Calculated properties

GLLB-SC predicts that Zn₃CdSe₄ in P4̄3m (using the CdZn₃S₄ cell parameters) has a hole mass (harmonic mean over directions) of 0.296 m_e.
rigid-ion Morse (force field) predicts that cubic BaSnO3 in Pm-3m has a bulk modulus of 154 GPa. In the lab, it shows a bulk modulus of 178 GPa (cubic perovskite, powder, high-pressure x-ray diffraction).
DFT-PBE predicts that Cd₃MgO₄ in P3m1 (-1% uniaxial deformation along [0001]) has a theoretical smallest direct gap of 0.200 eV.
PBEsol+SOC predicts that a 2D sheet of ReMoS₄ has a density of states within about 0.2 eV of the Fermi level of 0.584 states/eV per atom.
revPBE predicts that CuIrMn₂ in C2/m has a largest spin moment on one atom of 2.704 μB.
DFT-PBE gives CoRuSi₄ in P4/mmm (pressurized to 16 GPa) a change in volume of -7.431 %.
GFN1-xTB (tight binding) gives CoNi3Si8 in C2/m a volume of 14.5 Å³/atom.
DFT-PBEsol predicts that GaScN₂ in R3̄m (-3% uniaxial deformation along [112̄0]) has a theoretical smallest direct gap of 2.643 eV.
DFT-PBE gives TiSiC₂ in R3m a formation energy of -0.12 eV/atom.
PET-OMat-S (machine-learned potential) gives TiAgAl2 in P4/mmm a shear modulus (Hill average) of 56.12 GPa, a Young's modulus (Hill average) of 142.9 GPa, an elastic constant C11 of 169.6 GPa, an elastic constant C12 of 69.32 GPa, an elastic constant C13 of 79.99 GPa and an elastic constant C33 of 149.7 GPa.
DFT (LDA) predicts that zinc-blende AlAs in F4̄3m (pressurized to 3 GPa) has a mean electron effective mass of 0.31 m_e. Measurements on AlAs (zincblende, F-43m) at ambient pressure find an electron mass of 0.35 m_e (300 K).
DFT-PBEsol gives a 2D sheet of BiSnSbTe₄ an ionization energy of 4.97 eV.